DFT results

Crystal	Symmetry	System	expt.	Method	Result
Mg2CuO3	Immm	-1.6% uniaxial strain along [010]	-	GGA-PBE	longest distance from Mg to its first shell of neighbours 2.133 Å; mean transverse strain 0.651 %
wurtzite aluminium arsenide	P63mc	-	AlAs (zincblende, F-43m): smallest direct gap 2.95 eV (300 K)	WC	computed smallest direct gap 1.706 eV
zinc-blende ZnS	-	-	band gap 3.6 eV (β, 0 K)	HSE	computed band gap 3.47 eV
In3AlAs3Bi	Amm2	-	-	GGA-PBEsol	density 5.768 g/cm³; mean distance to the nearest neighbour 2.620 Å; lattice constant a 4.328 Å; lattice constant b 8.692 Å; lattice constant c 12.32 Å; mean distance from the Al site to its 4 nearest neighbours 2.567 Å
NaCsSe	P4/nmm	-	a = 4.99, c = 8.087 Å (diffraction)	GGA-PBEsol	density 3.519 g/cm³; mean distance to the nearest neighbour 2.983 Å; lattice constant a 5.101 Å; lattice constant c 8.517 Å; mean distance from the Cs site to its 4 nearest neighbours 3.444 Å
rock-salt rubidium fluoride	Fm-3m	-	band gap 10.3 eV	GW (G₀W₀@PBE)	computed band gap 8.95 eV
anhydrous lithium hydroxide	R3m	-1.5% uniaxial strain along [0001]	-	r²SCAN	computed band gap 5.63 eV
FeCo2Ni	P4/mmm	-	-	PET-OMat-S (machine-learned potential)	volume 11.0 Å³/atom
InAlNSb	P3m1	-1% uniaxial strain along [0001]	-	r2SCAN+SOC	volume 21.5 Å³/atom
RbTi2CP	P4mm	-	-	GGA-PBEsol	volume 22.6 Å³/atom
Sc2InGaO6	R3	-3% uniaxial strain along [0001]	-	GGA-PBEsol	lattice constant a 5.304 Å; lattice constant c 13.73 Å; density 5.516 g/cm³; mean distance to the nearest neighbour 2.011 Å; shortest distance from O to its first shell of neighbours 1.956 Å; longest distance from O to its first shell of neighbours 2.259 Å
VP2O7	P21/c	-0.8% biaxial strain in the (001) plane	-	GGA-PBEsol	lattice constant a 8.604 Å; lattice constant b 5.093 Å; lattice constant c 13.13 Å; density 2.897 g/cm³; mean distance to the nearest neighbour 1.562 Å; shortest distance from O to its first shell of neighbours 1.510 Å
YFe2NiZn2	P6/mmm	-	-	GGA-PBE	energy of formation -0.11 eV/atom
Ge2In2O5	P-3m1	-	-	rev-vdW-DF2	hole mass (harmonic mean over directions) 1.194 m_e
SnGeBi4Se8	-	sheet, +2% biaxial strain in its plane	-	r²SCAN	computed band gap 0.00 eV
WTiS3Se	Cm	-	-	PBE+D3(BJ)	energy of formation -0.97 eV/atom